Computed values

At the AMSET without the carriers' screening of phonons (r2SCAN's bands fitted to HSE06's, with spin-orbit coupling) level, Hg2ZnTe2S (space group Cmc21) shows a fraction of electron scattering due to polar phonons in the pure crystal at 600 K of 97 %, a ratio of the maximum n-type power factor along the best axis to the worst-axis power factor at the same carrier concentration (AMSET, 600 K) of 1.2, a maximum n-type power factor along the best axis at 600 K (AMSET) of 4.6 μW/(cm K²), an AMSET n-type conductivity at 600 K for n = 10¹⁹ cm⁻³ of 391 S/cm and an electron mobility at n = 10¹⁹ cm⁻³ and 600 K (AMSET) of 244 cm²/Vs.
According to optB86b-vdW, ZrTe5 (space group Cmcm) has a volume of 33.5 Å³ per atom.
According to DD-r2SCANH with spin-orbit coupling, CaBr4 (space group P-1) has a calculated Eg of 3.66 eV.
At the DD-RSH-CAM with spin-orbit coupling level, barium metavanadate (space group C222) shows a calculated Eg of 6.23 eV.
According to r2SCAN+rVV10, NaInSe2 (space group R-3m) has a bulk modulus B0 of 46 GPa.
According to GGA-PBEsol, a (121) slab of Ta4W (space group I4/m) has a work function Φ of 4.82 eV.
According to Boltzmann equation in PET-OMat, on a structure that the potential relaxed and DFT didn't, zinc gallate (space group Fd-3m) (temperature: 300) has an average phonon thermal conductivity at 300 K from Boltzmann transport with an ML potential of 18.57 W/m-K, a lattice thermal conductivity along the most conductive direction at 300 K from the Boltzmann transport equation with a machine-learned potential of 18.57 W/m-K, a smallest eigenvalue of κ_lat (ML potential, phonon BTE, T = 300 K) of 18.57 W/m-K, a max-to-min anisotropy ratio of the phonon thermal conductivity at 300 K from BTE calculations with a machine-learned force field of 1.00, an average lattice thermal conductivity without isotope scattering at 300 K from the Boltzmann transport equation with a machine-learned interatomic potential of 18.83 W/m-K and a mean relative phonon linewidth at 300 K (BTE, machine-learning potential) of 1.74 %. Measurements on ZnGa2O4 (Fd-3m) find a thermal conductivity of 19.46 W/(m K) (polycrystal, 295 K).
At the r2SCAN+rVV10 level, Ca3MgTe4 (space group Cmmm) shows a bulk modulus B0 of 44 GPa.